Simulation summary

crystal	symmetry	case	theory	remark	result	experiment
wurtzite CdS	P6₃mc	+4.5% shear strain between [0001] and [1-100]	PBEsol	-	m_h* (harmonic average over directions) 0.321 m0; strain energy 2.345 meV per atom; shear stress τ 0.678 GPa	unstrained CdS (P63mc): hole mass = 0.8 m_e (density-of-states)
wurtzite ZnSe	P63mc	+1% biaxial strain in the (0001) plane	PBEsol+D3	-	strain energy 1.818 meV per atom; mean in-plane stress (negative in compression) 1.304 GPa	-
Pb4Se3Te	C2/m	-0.75% biaxial strain in the (100) plane	PBEsol	-	volume per atom 29.4 Å³ per atom	-
Ta₂NbWCo₁₂	I4/mmm	+1.6% biaxial strain in the (001) plane	PBEsol	-	out-of-plane strain normal to (001) -1.476 %	-
Sn₂GeSi	Pmm2	+1.5% biaxial strain in the (001) plane, other dimensions held	GFN1-xTB (tight binding)	-	strain energy 5.715 meV per atom; mean in-plane stress (negative in compression) 2.125 GPa	-
aurostibite (AuSb₂)	-	-	r²SCAN	without LO-TO splitting	maximum zone-center phonon frequency (no LO-TO splitting) 161 1/cm	-
HfTiN₂	P4/mmm	-	PBE	-	formation energy -1.72 eV/atom	-
Sn₂GeSiO₈	Cmm2	-1% biaxial strain in the (001) plane	HSE06@PBE	-	computed E_g 3.03 eV	-
InGaSe₂	-	freestanding sheet, +2.4% biaxial strain in its plane	PBE	-	strain energy 8.252 meV per atom; average in-plane stress σ_2D (+ tensile, − compressive) 1.554 N/m	-
Al4Sb3P	P-43m	-	PBEsol	-	VRH shear modulus G 31.82 GPa; polycrystalline Young's modulus (Hill) 81.14 GPa; elastic stiffness c11 89.67 GPa; elastic stiffness c12 45.32 GPa; elastic stiffness c44 40.54 GPa	-
MgSnGe₂O₄	I4mm	at 1 GPa	rev-vdW-DF2	-	volume per atom 15.2 Å³ per atom	-
TaW₇	P2/m	-	revTPSS	doubtful: it includes the strain energy of another functional's geometry	formation energy -0.04 eV/atom	-
TiSe2O6	P21/c	+3% biaxial strain in the (100) plane	SevenNet-0 (machine-learned potential)	-	volume per atom 15.8 Å³ per atom	unstrained TiSe2O6 (P21/c): volume = 13.75 Å³/atom (diffraction)
VWO₅	Pmn2₁	-1.2% biaxial strain in the (001) plane	PBEsol	-	magnetic moment 0.11 μB/atom	-
LaPtNiSi₂	I4mm	-	LDA	-	volume per atom 16.7 Å³ per atom	-
α-Sn	Fd-3m	-	GFN1-xTB (tight binding)	-	hardness (Vickers, empirical estimate) 2.569 GPa; isotropic aggregate V_P 3.773 km/s; transverse wave speed c_T in a polycrystalline solid 1.724 km/s; Debye temperature from elastic constants 177.8 K	Debye temperature = 210 K (gray, calorimetric, low-temperature limit); Sn (I41/amd): Knoop hardness = 6.8 kgf/mm² (10 g load, mechanically polished), longitudinal speed of sound = 3.43 km/s, transverse speed of sound = 1.7 km/s (isotropic)
Mg₄S₃Te	Pm	+0.75% uniaxial strain along [010]	PBEsol	-	computed E_g 2.04 eV	-
Ge₂InSbTe₅	P3m1	+0.5% uniaxial strain along [11-20]	rev-vdW-DF2	-	volume per atom 29.9 Å³ per atom	-
V₃AgZn₈	P4/mmm	-	r²SCAN	doubtful: it includes the strain energy of another functional's geometry	formation energy -0.02 eV/atom	-
CuPt-ordered InGaAs2	R3m	+1.2% biaxial strain in the (0001) plane	PET-OMat-S (machine-learned potential)	-	volume per atom 27.3 Å³ per atom	-
NbSSe	R3m	-	PBE+D3(BJ)	-	compression modulus 55 GPa	-
SnSiO4	C2/m	-	r²SCAN	doubtful	m_h* (harmonic average over directions) 3.410 m0	-
Ta₂O₅	Cmmm	+1.6% biaxial strain in the (001) plane	PBE	-	lowest optical phonon frequency at Γ (imaginary shown as negative) -47.80 1/cm	-
TiS₂	-	freestanding sheet	HSE06	-	computed E_g 0.73 eV	-